Sc3TiSn2N2 (P3m1), +1.6% biaxial strain in the (0001) plane
functional: DFT-r2SCAN
lattice strain perpendicular to the (0001) planes: -0.775 %

Ge6SnSi3C6 (Pm), +2% biaxial strain in the (001) plane
functional: DFT-PBEsol
remark: doubtful: two programs disagree under PBEsol
strain energy: 11.70 meV/atom

Ti2GaC (R3m), +2% uniaxial strain along [1-100]
functional: SevenNet-0 (machine-learned potential)
strain energy: 3.106 meV/atom
stress along the uniaxial loading direction (positive for tension): 3.591 GPa

HfRu4Zn2Ge (P4/mmm)
functional: MACE-MPA-0 (machine-learned potential)
lowest optical phonon frequency at Γ (imaginary shown as negative): 75.88 cm^-1

Ga4NP2As (Pm)
functional: DFT-PBEsol
formation energy: -0.3 eV atom⁻¹

Co3PdNi2 (P2/m)
functional: PET-OMat-S (machine-learned potential)
atomic volume: 12 Å³/atom

Ni2Ge (dinickel germanide) (P4/nmm), -1% biaxial strain in the (001) plane
functional: DFT-r2SCAN
unit-cell edge length a: 3.455 angstrom
c-axis lattice parameter: 6.013 angstrom
density: 8.793 g/cc
average nearest-neighbour interatomic distance: 2.318 angstrom
minimum first-shell coordination distance d_min of Ni: 2.300 angstrom
longest center-to-vertex distance in the Ni coordination polyhedron: 2.729 angstrom

Nb5Ag2 (I4/mmm), -2.4% biaxial strain in the (110) plane
functional: PET-OMat-S (machine-learned potential)
atomic volume: 18 Å³/atom

W2Re2S5Te3 (P3m1), -2% biaxial strain in the (0001) plane
functional: DFT (LDA)
density of states within about 0.4 eV of the Fermi energy: 0.317 states/eV per atom

BaTi2TlO6 (Cm)
functional: SevenNet-l3i5 (machine-learned potential)
formation energy: -2.5 eV atom⁻¹

FeCoNi5 (R3m)
functional: PET-OMat-S (machine-learned potential)
atomic volume: 11 Å³/atom

Pd10Au2SeS (I4/mmm), +2% uniaxial strain along [001]
functional: vdW-DF2
density of states within about 0.4 eV of the Fermi energy: 0.637 states/eV per atom

YSc2AlC (P4/mmm)
functional: DFT-HSE06
density of states within about 0.2 eV of the Fermi energy: 0.119 states/eV per atom
Hill-averaged shear modulus G_H: 83.96 GPa
VRH-averaged elastic modulus E: 196.3 GPa
C11: 212.3 GPa
C12: 53.84 GPa
C13: 32.69 GPa

Na3LuCl6 (R-3)
functional: DFT-PBEsol
remark: without LO-TO splitting
highest optical phonon frequency at Γ: 275 cm^-1

SrMg2Ir4Si4 (I-42m), at 5 GPa
functional: DFT-PBEsol
atomic volume: 17 Å³/atom

BaSrNH (Cm), +2% biaxial strain in the (010) plane, other dimensions held
functional: HSE06@PBE
theoretical direct gap E_g,dir: 2.858 eV

Al2S3 (dialuminum trisulfide) (Pna21)
functional: DFT-HSE06
onset of the high-absorption region (α ≥ 10/μm): 4.181 eV
R at 589 nm: 18.85 %
refractive index n (λ = 589 nm): 2.535
k at 589 nm: 0.000
refractive index n (λ = 193 nm): 3.252
k at 193 nm: 1.485

C8H6O4 (P-1), at 2 GPa
functional: PET-OMAD-S+D3(BJ) (machine-learned potential)
atomic volume: 8 Å³/atom
measured: C8H6O4 (P-1) at ambient pressure: volume 9.85 Å³/atom (298 K, diffraction)

RuNi3 (Pm-3m)
functional: PET-OMat-S (machine-learned potential)
longitudinal sound velocity v_l (polycrystalline): 5.705 km s⁻¹
transverse sound velocity v_t of the polycrystalline aggregate: 2.956 km s⁻¹
θ_D from elastic constants: 434.5 K

Sc2AlNbO7 (C2/m), C2/m order with 0% unlike pairs
functional: optPBE-vdW
formation energy: -3.3 eV atom⁻¹

Pt2ZnPb2 (P-3m1)
functional: rev-vdW-DF2
formation energy: -0.2 eV atom⁻¹

In3Al3P5Sb (P3m1), +1.5% biaxial strain in the (10-10) plane
functional: DFT-PBEsol
density of states within about 0.4 eV of the Fermi energy: 0.112 states/eV per atom
strain energy: 3.946 meV/atom
mean in-plane stress σ_∥ (positive = tensile): 1.782 GPa

CaCd5Se6 (C2/m), on the lattice of CaMg5Se6
functional: DFT-HSE06
theoretical direct gap E_g,dir: 1.318 eV

pyrochlore Bi2Sn2O7 (Fd-3m)
functional: DFT-HSE06
theoretical direct gap E_g,dir: 4.240 eV